Calculated properties

Task: estimate the a photodiode's simulation (drift-diffusion, with HSE06's gap and AMSET on r2SCAN's bands) result for tetragonal ordered Cd₀.₂Zn₀.₈Se in I4̄m2.
Answer: photodiode 3 dB bandwidth 17.24 GHz, bandwidth × quantum efficiency 12.95 GHz, saturation current density J_sat 4908.4 A/cm² and quantum efficiency under 580 nm illumination 75 %

Q: What does HSE06 hybrid DFT give for monoclinic PbAl₄O₇ in C2/c?
A: The calculated smallest direct gap is 5.12 eV.

Task: estimate the r2SCAN+rVV10 result for orthorhombic Ba₂Ge₂Te₅ in Pna2₁.
Answer: bulk modulus B_0 30 GPa

Task: estimate the HSE06 hybrid DFT result for RbZnCl3 in Cmc21.
Answer: calculated E_gap 5.85 eV

Q: What does Boltzmann equation in r2SCAN+U give for Sm2MnTiO6 in P21/c (remark: without scattering by spins)?
A: The κ_lat anisotropy ratio (max/min) at room temperature from BTE calculations using r2SCAN with a Hubbard U correction is 1.06, the minimum over directions of the lattice thermal conductivity κ_l at room temperature from Boltzmann transport using r2SCAN with a Hubbard U correction is 3.71 W m-1 K-1, the directionally averaged κ_L at room temperature (BTE, r2SCAN+U) is 3.80 W m-1 K-1 and the r2SCAN+U direction-averaged lattice thermal conductivity κ_L for 50 nm grains at room temperature is 2.2 W m-1 K-1.

Task: estimate the r2SCAN meta-GGA result for Y2ON in R-3m.
Answer: magnetic moment 0.00 Bohr magnetons per atom

Q: What does r2SCAN meta-GGA give for hexagonal Hf₃Al₃C₅ in P6₃/mmc?
A: The formation energy per atom is -0.71 eV atom⁻¹.

Task: estimate the Boltzmann equation in r2SCAN+rVV10 result for rhombohedral Mg₃Al₂Se₆ in R3̄m (temperature: 300).
Answer: r²SCAN+rVV10 κ_l,avg at room temperature 4.98 W m-1 K-1, average relative linewidth ⟨Γ/ω⟩ at room temperature from the r2SCAN phonon Boltzmann equation 2.04 % and relative coherence contribution to the lattice thermal conductivity at room temperature (BTE, r2SCAN) 3.42 %

Task: estimate the r2SCAN+rVV10 result for the (011) surface of YScSe3 in Cmcm.
Answer: E_vac − E_VBM 6.04 eV

Q: What does r2SCAN+rVV10 give for rhombohedral ZnGaPS in R3m?
A: The V/N is 19.8 Å3/atom.

Q: What does HSEsol give for cubic ordered Cd₀.₇₅Zn₀.₂₅Se in P4̄3m?
A: The calculated smallest direct gap is 1.59 eV, the calculated energy gap including spin-orbit interaction is 1.45 eV, the density is 5.64 g/cc and the energy above the convex hull of competing phases is 8 meV atom⁻¹.

Q: What does phonons alone in r2SCAN, at 300 K give for rhombohedral NdTh in R3̄m?
A: The mean free path of conduction electrons at room temperature with the r2SCAN meta-GGA is 1.9 nm.

Q: What does HSE06 hybrid DFT give for rock-salt lithium chloride in Fm3̄m?
A: The calculated smallest direct gap is 7.78 eV.
When LiCl (Fm-3m) is measured, the band gap is 9.4 eV.

Task: estimate the G0W0 from r2SCAN result for hexagonal lithium borocarbide in P6₃/mmc (start: r²SCAN).
Answer: lowest direct r2SCAN+G0W0 bandgap 2.05 eV and minimum direct gap minus fundamental gap from G0W0 on top of r2SCAN 0.35 eV

Q: What does HSE06 hybrid DFT give for BaGe3O4 in P-62c?
A: The calculated E_gap is 3.09 eV.

Task: estimate the r2SCAN meta-GGA result for orthorhombic HfSe₅ in Cmcm.
Answer: magnetic moment 0.00 Bohr magnetons per atom

Q: What does HSE06 hybrid DFT give for monoclinic ditellurium pentoxide in P2₁?
A: The calculated smallest direct gap is 3.54 eV.

Task: estimate the r2SCAN meta-GGA result for a tetragonal NaAg₈Al₄(101) slab in I4/mmm.
Answer: surface energy 0.97 J m-2

Task: estimate the Boltzmann equation in r2SCAN+U result for wolframite-type NiMoO4 in P2/c (remark: without scattering by spins).
Answer: ratio of the largest to the smallest principal lattice thermal conductivity at room temperature in r2SCAN with a Hubbard U correction 1.91, lattice thermal conductivity along the least conductive direction at room temperature (r2SCAN+U) 6.18 W m-1 K-1 and directionally averaged κ_L at room temperature (BTE, r2SCAN+U) 8.48 W m-1 K-1

Task: estimate the HSE06 hybrid DFT result for monoclinic SrZnB₂O₅ in C2.
Answer: magnetic moment 0.00 Bohr magnetons per atom

Q: What does r2SCAN meta-GGA give for monoclinic FeSb₄ in C2/m (remark: without scattering by electrons or spins; metallic, and in good metals electrons carry most of the heat; the lattice part leaves out scattering by electrons, so may be too high)?
A: The κ_L along a at room temperature (BTE, r2SCAN) is 7.83 W m-1 K-1, the lattice thermal conductivity along the b axis at room temperature (BTE, r2SCAN) is 7.24 W m-1 K-1, the lattice thermal conductivity along [001] at room temperature obtained by solving the BTE with r2SCAN force constants is 5.66 W m-1 K-1, the average lattice thermal conductivity κ_L at room temperature without isotope scattering (Boltzmann transport equation, r2SCAN) is 7.04 W m-1 K-1 and the maximum directional lattice thermal conductivity at room temperature from the Boltzmann transport equation with r2SCAN is 8.09 W m-1 K-1.

Q: What does r2SCAN meta-GGA give for an orthorhombic Sr₂Rh₅B₄(010) slab in Fmmm?
A: The vacuum work function is 2.37 eV.

Q: What does r2SCAN meta-GGA give for TlCuThSe3 in Cmcm?
A: The shear modulus of elasticity is 12 GPa and the elastic modulus is 32 GPa.

Q: What does r2SCAN+U with the gap of HSE06, with independent particles give for monoclinic magnesium iodate in P2₁?
A: The imaginary part of the film's refractive index at 193 nm is 0.91 and the refractive index n of the film at 193 nm is 2.40.

Task: estimate the PBE0 result for tetragonal tantalum borate in I4₁/amd.
Answer: magnetic moment 0.00 Bohr magnetons per atom

Q: What does r2SCAN meta-GGA give for a cubic Ca₆ZrS₈(211) slab in Fm3̄m?
A: The surface energy is 0.96 J m-2.

Q: What does r2SCAN+rVV10 give for triclinic TlTeS in P1?
A: The formation energy per atom is -0.22 eV atom⁻¹.

Task: estimate the Boltzmann equation in the hybrid HSE06 result for delafossite YCuO₂ in R3̄m.
Answer: fractional contribution of the wave-like channel to κ_ph at room temperature (BTE, HSE06 force constants) 0.45 % and mean relative phonon linewidth at room temperature (HSE06) 1.5 %

Task: estimate the r2SCAN meta-GGA result for the (0001) surface of V3Mn3Si2 in R32.
Answer: surface energy 2.29 J m-2

Task: estimate the r2SCAN meta-GGA result for cubic Al₃BP₄ in P4̄3m.
Answer: magnetic moment 0.00 Bohr magnetons per atom

Q: What does r2SCAN meta-GGA give for a cubic Ho₂Pd₆Be(111) slab in Fm3̄m?
A: The surface energy is 1.47 J m-2.

Task: estimate the r2SCAN+rVV10 result for monoclinic SiTeS in P2₁/c.
Answer: phonon MFP at 50% of cumulative κ_L at room temperature from the Boltzmann transport equation with r2SCAN 22.3 nm and four-phonon scattering rate of heat-carrying phonons normalized to their total rate at room temperature (Boltzmann equation, r2SCAN functional) 16.2 %